At the PET-MAD-S 1.6 (machine-learned potential) level, SnHg6S3Te4 (No. 8) (remark: without LO-TO splitting) shows a top zone-centre optical mode of 312 cm⁻¹.
At the r²SCAN+D3(BJ) level, palladium(IV) oxide (PdO2) (No. 186) (+0.5% equibiaxial strain in (0001)) (remark: without LO-TO splitting) shows a top zone-centre optical mode of 606 cm⁻¹.
At the PET-OMat-S (machine-learned potential) level, Ca3YLu2Ir6 (No. 65) (remark: without LO-TO splitting) shows a top zone-centre optical mode of 242 cm⁻¹.
According to HISS, Ti3W2 (No. 166) (remark: without LO-TO splitting) has a top zone-centre optical mode of 268 cm⁻¹.
According to DFT-PBEsol, Ag2CdSiSe3Te (No. 8) (+1.5% equibiaxial strain in (100)) (remark: without LO-TO splitting) has a top zone-centre optical mode of 382 cm⁻¹.
At the MACE-MPA-0 (machine-learned potential) level, Ca8LiPd3 (No. 89) (remark: without LO-TO splitting) shows a top zone-centre optical mode of 272 cm⁻¹.
According to DFT-PBEsol, zinc-blende AlP (F-43m) (remark: without LO-TO splitting) has a top zone-centre optical mode of 434 cm⁻¹. As measured, AlP (F-43m) has a zone-centre TO phonon of 13.2 THz.
At the DFT (r2SCAN) level, Cd2HgZnTe4 (P3m1) (remark: without LO-TO splitting) shows a top zone-centre optical mode of 179 cm⁻¹.
At the SevenNet-0 (machine-learned potential) level, NbS (P-6m2) (+1% biaxial strain in the (10-10) plane) (remark: without LO-TO splitting) shows a top zone-centre optical mode of 259 cm⁻¹.
At the PET-MAD-S 1.6 (machine-learned potential) level, YZrAl4 (F-43m) (remark: without LO-TO splitting) shows a top zone-centre optical mode of 429 cm⁻¹.
At the DFT (r2SCAN) level, Pb4GeS3Se2 (No. 107) (lattice fixed to that of Pb4SnS3Se2) (remark: without LO-TO splitting) shows a top zone-centre optical mode of 272 cm⁻¹.
At the DFT-PBEsol level, ZnGeO3 (Amm2) (+0.8% uniaxial strain along [010]) (remark: without LO-TO splitting) shows a top zone-centre optical mode of 808 cm⁻¹.
At the hybrid DFT (HSE06) level, TiNbMoZn (No. 99) (-3% strain along [001], no Poisson relaxation) (remark: without LO-TO splitting) shows a top zone-centre optical mode of 303 cm⁻¹.
At the DFT-PBEsol level, ordered In0.5Al0.5Sb (No. 115) (remark: without LO-TO splitting) shows a top zone-centre optical mode of 317 cm⁻¹.
At the SevenNet-0 (machine-learned potential) level, HfTaNbC3 (No. 44) (-1.5% strain along [100], no Poisson relaxation) (remark: without LO-TO splitting) shows a top zone-centre optical mode of 588 cm⁻¹.
According to DFT-PBEsol, KNaAsH (No. 156) (lattice fixed to that of KNaPH) (remark: without LO-TO splitting) has a top zone-centre optical mode of 1857 cm⁻¹.
According to hybrid DFT (HSE06), rubidium tellurite (Rb2TeO3) (No. 150) ((0001)-plane biaxial strain: +1.5%, cell clamped out of plane) (remark: without LO-TO splitting) has a top zone-centre optical mode of 784 cm⁻¹.
According to DFT-PBEsol, La2Au2SbP (P3m1) (remark: without LO-TO splitting) has a top zone-centre optical mode of 217 cm⁻¹.
According to hybrid DFT (HSE06), tetragonal strontium titanium trioxide (No. 140) (applied [110]–[001] shear of +2.4%) (remark: without LO-TO splitting) has a top zone-centre optical mode of 853 cm⁻¹. In experiments on unstrained SrTiO3 (cubic perovskite, Pm-3m), the highest zone-centre phonon is 546.1 cm⁻¹ (single crystal, 300 K, FTIR reflectivity).
According to r²SCAN+D3(BJ)-ATM, cristobalite-type germanium(IV) oxide (No. 92) (+2% equibiaxial strain in (110)) (remark: without LO-TO splitting) has a top zone-centre optical mode of 948 cm⁻¹. In experiments on unstrained GeO2 (rutile-type, P42/mnm), the highest zone-centre phonon is 873 cm⁻¹ (300 K, micro-Raman spectroscopy).
According to DFT-PBEsol, In5AlAs3Bi3 (No. 156) (-2% uniaxial strain parallel to [11-20]) (remark: without LO-TO splitting) has a top zone-centre optical mode of 335 cm⁻¹.
According to hybrid DFT (HSE06), La6LuScO2 (No. 225) (+0.5% equibiaxial strain in (001)) (remark: without LO-TO splitting) has a top zone-centre optical mode of 296 cm⁻¹.
At the SevenNet-l3i5 (machine-learned potential) level, WNi3 (No. 194) (remark: without LO-TO splitting) shows a top zone-centre optical mode of 246 cm⁻¹.
At the HSE06+D3(BJ) level, La2SeF2Cl2 (No. 166) (-1.2% uniaxial strain parallel to [1-100]) (remark: without LO-TO splitting) shows a top zone-centre optical mode of 342 cm⁻¹.
At the SevenNet-0 (machine-learned potential) level, VNi6Bi (No. 123) ((001)-plane biaxial strain: -3%, cell clamped out of plane) (remark: without LO-TO splitting) shows a top zone-centre optical mode of 289 cm⁻¹.
At the rVV10 level, ZrSe2I2 (No. 12) ((001)-plane biaxial strain: +2%, cell clamped out of plane) (remark: without LO-TO splitting) shows a top zone-centre optical mode of 291 cm⁻¹.
According to DFT-PBEsol, ordered MgS0.8Te0.2 (No. 160) (remark: without LO-TO splitting) has a top zone-centre optical mode of 394 cm⁻¹.
According to DFT-PBEsol, CsAgLi2Sn2S4 (No. 8) (remark: without LO-TO splitting) has a top zone-centre optical mode of 485 cm⁻¹.
At the DFT (r2SCAN) level, GeZr2O6 (No. 8) (lattice fixed to that of HfZr2O6) (remark: without LO-TO splitting) shows a top zone-centre optical mode of 706 cm⁻¹.
At the DFT (r2SCAN) level, Sb4AlN5 (R3m) (remark: without LO-TO splitting) shows a top zone-centre optical mode of 724 cm⁻¹.
At the rVV10 level, AuGaSSe (No. 160) (lattice fixed to that of InGaSSe) (remark: without LO-TO splitting) shows a top zone-centre optical mode of 256 cm⁻¹.
According to r²SCAN+D3(BJ), boron(III) bromide (BBr3) (No. 176) (at 4 GPa) (remark: without LO-TO splitting) has a top zone-centre optical mode of 807 cm⁻¹.